Simulation summary

Crystal; Space group; System; Method; Remark; Result
Cs2NaAlP2; Ibam, No. 72; -; HSE06; -; calculated band-gap energy 2.26 eV
BeNi7Al16O32; Cm, No. 8; -; r2SCAN+U; -; "crystallographic density Dx 4.35 g/cm^3; energy relative to competing phases 62 meV/atom"
Ta4Os; I4/m, No. 87; (100) surface plane; r2SCAN; -; E_vac − EF 3.89 eV
Sc10Ga3Sb3; P-62m, No. 189; -; r2SCAN; the magnetic order is undecided; "maximum on-site magnetic moment 0.09 μ_B; magnetisation μ0M 0.03 T; abs((N_↑ − N_↓)/(N_↑ + N_↓)) at EF 9 %; energy of the lowest non-ferromagnetic order relative to the ferromagnetic state 1 meV per magnetic atom"
Ti3P-type Ta3Ge; -; -; r2SCAN+rVV10; -; "rigidity modulus 85 GPa; elastic modulus 226 GPa"
Al2AsP; P-4m2; -; HSE06; -; calculated band-gap energy 1.90 eV
Fe3Si2O8; P2_1/c, No. 14; -; r2SCANh; -; calculated band-gap energy 1.01 eV
La3Ta2N6; I4/mmm, No. 139; -; r2SCAN; -; "surface energy of the most stable facet and termination in the N-rich limit 1.09 J/m²; N-rich-limit work function ϕ of the energetically favoured termination of the easiest-to-form face 1.76 eV"
Co10GaB3; Fm-3m, No. 225; pH: 1; a Pourbaix diagram (r2SCAN, with tabulated energies of ions and oxides); -; "Pourbaix decomposition energy at pH 1 and 0.3 V 1.95 eV/atom; dissolved plus gaseous atom fraction on an O- and H-free basis (pH = 1, E = 0.3 V) 100 %; V(O-containing solid products)/V(parent) at pH 1, E = 0.3 V 0.0"
EuAlF5; Immm, No. 71; -; r2SCAN; -; bulk modulus 82 GPa
Pd13B2; P-1; (110) surface; RPBE; -; γ_surf 1.22 J/m²
RuAl3; P4_2/mnm, No. 136; (100) surface plane; r2SCAN+rVV10; -; γ_surf 2.01 J/m²